bromine (Br) [No. 64] was studied in SevenNet-0+D3(BJ) (machine-learned potential) (remark: doubtful: it relaxed to a cell whose proportions differ from the given one's by over 8%), where its average volume per atom equals 31.4 Å3/atom. In the lab, it shows a volume of 32.57 Å³/atom (123 K, diffraction).